DFT results

MVS run on GaBN₂ (P3m1, #156) finished: m_e* = 0.37 m_0
rVV10 run on C2H8FN4O4P (Cc), -1.5% uniaxial strain along [001], other dimensions held (remark: doubtful) finished: m_e* = 3.38 m_0
r2SCAN-L run on RbTlCu₂H₄ (F-43m, #216) finished: m_e* = 0.41 m_0
TASK run on IrAuS₄ (P2/m, #10), biaxially strained by +0.75% in the (001) plane finished: m_e* = 0.50 m_0
PBEsol run on Bi₂GeO₅ (Cmc2₁, #36), -3.6% [010] uniaxial strain finished: m_e* = 0.49 m_0
HISS run on aluminum nitride, +2.25% shear deformation between [11-20] and [1-100] finished: m_e* = 0.33 m_0
BEEF-vdW run on B-Ta2O5 (C2/c), +1% biaxial strain in the (100) plane (remark: doubtful) finished: m_e* = 1.42 m_0
r2SCAN run on Ta₂MoO₈ (Cmm2, #35), biaxially strained by +1.6% in the (100) plane (remark: doubtful) finished: m_e* = 3.65 m_0
PBEsol run on Ta₂SnO₆ (C2/c, #15), (010) biaxial strain, ε_∥ = -4.5%, ε_⊥ = 0 (remark: doubtful) finished: m_e* = 1.50 m_0
r2SCAN+SOC run on CaSn2S3 (P-3m1) finished: m_e* = 0.23 m_0
r2SCAN+D3(BJ) run on zinc oxide (P3m1, #156) finished: m_e* = 0.18 m_0; vs experimental value: ZnO (P63mc): electron mass 0.3 m_e
LDA run on C₁₆H₁₁ClO (P1, #1) (remark: doubtful) finished: m_e* = 6.07 m_0
GAM run on InGa₃P₄ (P3m1, #156), (10-10) biaxial strain, ε_∥ = -3%, ε_⊥ = 0 finished: m_e* = 0.22 m_0
PBEsol run on Ag2SiO3 (P212121), +1.6% uniaxial strain along [010], other dimensions held finished: m_e* = 0.57 m_0
r2SCAN+rVV10 run on HfPtS₃Te (P3m1, #156) finished: m_e* = 0.64 m_0
r2SCAN+rVV10 run on C₂H₆Zn (P2₁/c, #14), external pressure of 2 GPa finished: m_e* = 0.97 m_0